rhombohedral Y₄SeO₂ [R-3m, No. 166], ε_biax = +1% in the (11-20) plane, all other strains zero by GGA-PBEsol → D(E) averaged from about 0.2 eV below to about 0.2 eV above E_F 0.541 states/eV per atom, strain energy 2.612 meV per atom, mean biaxial stress (tension positive) 2.184 GPa
cubic Pt₅O₈ [F-43m, No. 216] by PET-OMat-S (machine-learned potential) → lowest zone-centre optic mode frequency (negative when imaginary) -42.36 1/cm
rhombohedral AgMg₂O₆I [R3, No. 146], R3 atomic arrangement with 62% mixed pairs by r²SCAN → average volume per atom 12.0 Å³ per atom
tetragonal ZnIr₄Co [P4/mmm, No. 123] by SCAN+rVV10 → magnetic moment 0.31 Bohr magnetons per atom
CsIrF6 [R-3m], +1.5% uniaxial strain along [0001], other dimensions held by PBEsol+SOC → computed band gap 0.39 eV
trigonal Ni₂LaMgAs₂ [P-3m1, No. 164] by AM05 → D(E) averaged from about 0.2 eV below to about 0.2 eV above E_F 0.517 states/eV per atom
cubic FeCaSrRaS₆ [F-43m, No. 216], FM state by optB88-vdW → computed band gap 0.00 eV
KSmS2 [R-3m] by MACE-MPA-0 (machine-learned potential) → G_VRH 24.46 GPa, polycrystalline Young's modulus (Hill) 60.26 GPa, elastic modulus C11 83.32 GPa, elastic modulus C12 22.33 GPa, elastic modulus C13 19.55 GPa, elastic modulus C33 54.51 GPa
TiNbN2 [P4/mmm] by r²SCAN → lattice parameter a 3.071 Å, c-axis length 4.319 Å, ρ_calc 6.881 g/cc, ⟨d_NN⟩ 2.159 Å, d_min(Ti–first shell) 2.159 Å, longest Ti bond length in the first coordination shell 2.172 Å
triclinic C₂₃H₂₅NO₄ [P-1, No. 2], external pressure of 2 GPa by optB88-vdW → average volume per atom 8.2 Å³ per atom [measured: C23H25NO4 (P-1) at ambient pressure: volume = 9.66 Å³/atom (173 K, diffraction)]
trigonal Mg₃Cd₃S₂Te₄ [P3m1, No. 156] by GGA-PBEsol → direction-averaged hole mass m_h (harmonic mean) 0.296 mₑ, G_VRH 13.22 GPa, polycrystalline Young's modulus (Hill) 35.96 GPa, elastic modulus C11 61.58 GPa, elastic modulus C12 35.37 GPa
rhombohedral AlInZn₃Se₆ [R3, No. 146] by HSE → computed band gap 2.34 eV
hexagonal Pd₁₃Ti₃ [P-6m2, No. 187] by MACE-MPA-0 (machine-learned potential) (remark: without LO-TO splitting) → highest optical phonon frequency at Γ 216 1/cm
hexagonal Cu₃V [P6₃/mmc, No. 194] by HISS (remark: not the ground state) → D(E) averaged from about 0.2 eV below to about 0.2 eV above E_F 0.254 states/eV per atom, spin polarisation near the Fermi level -15.75 %, G_VRH 45.73 GPa, polycrystalline Young's modulus (Hill) 120.4 GPa, elastic modulus C11 183.1 GPa, elastic modulus C12 98.86 GPa
Na2WF6 [Immm] by r2SCAN-L → D(E) averaged from about 0.2 eV below to about 0.2 eV above E_F 1.022 states/eV per atom
A15 AuTa₃ [Pm-3n, No. 223] by LDA (VWN) → computed band gap 0.00 eV [measured: band gap = 0 eV (A15, a metal, no gap)]
rhombohedral PbBaBr [R-3m, No. 166] by r2SCAN+D3(BJ) → E_f -1.64 eV/atom
monoclinic SnHgCu₂STe₃ [Cm, No. 8], ε_[010] = +3%, uniaxial by HSE (remark: doubtful) → computed smallest direct gap 0.365 eV
Bi2S2Se [R3m] by v2-sregTM → direction-averaged hole mass m_h (harmonic mean) 0.329 mₑ
MnS [Fm-3m] by GGA-PBEsol (remark: not the ground state) → average volume per atom 15.3 Å³ per atom [measured: volume = 17.82 Å³/atom (diffraction)]
trigonal Sn₃NbSe₈ [P3m1, No. 156] by HSE (remark: doubtful: it includes the strain energy of another functional's geometry) → E_f -0.48 eV/atom
HfZrIr2Co2In2 [P-4m2] by HSE03 → computed band gap 0.00 eV
Mn3Co2 [C2/c] by HSE → computed band gap 0.00 eV
rock-salt HfN [Fm-3m] by HSE → average volume per atom 11.5 Å³ per atom [measured: volume = 11.53 Å³/atom (diffraction)]
monoclinic Zn₃Cd₂Se₃Te₂ [Cm, No. 8] by r²SCAN → average volume per atom 27.3 Å³ per atom
monoclinic InSbS₂ [C2/m, No. 12] by PET-MAD-S 1.6 (machine-learned potential) → E_f -0.52 eV/atom
hexagonal Ga₃Hf₅ [P6₃/mcm, No. 193], ε_biax = +1.6% in the (0001) plane, all other strains zero by r²SCAN → ⟨d_NN⟩ 2.780 Å, d_min(Ga–first shell) 2.761 Å, longest Ga bond length in the first coordination shell 3.337 Å
hexagonal V₃WC₂N₂ [P-6m2, No. 187] by LDA → magnetic moment 0.00 Bohr magnetons per atom
tetragonal Pd₃Pt₂ [I4/mmm, No. 139] by AM05 → D(E) averaged from about 0.2 eV below to about 0.2 eV above E_F 1.941 states/eV per atom
monoclinic Ge₂TiSe₂Te₂ [C2/m, No. 12] by LDA (remark: doubtful: the cell's symmetry or starting geometry may have kept it from a lower structure) → D(E) averaged from about 0.2 eV below to about 0.2 eV above E_F 0.316 states/eV per atom
trigonal MgCd₅Se₄Te₂ [P3m1, No. 156], uniaxially strained by +1.6% along [11-20], zero transverse strain by PET-OMAD-S (machine-learned potential) → strain energy 1.500 meV per atom, longitudinal stress in uniaxial tension (+) or compression (−) 0.997 GPa
orthorhombic Mg₃IrTa₄ [Pmmm, No. 47] by GGA-PBEsol (remark: doubtful: it relaxed to a cell whose proportions differ from the given one's by over 8%) → compression modulus 143 GPa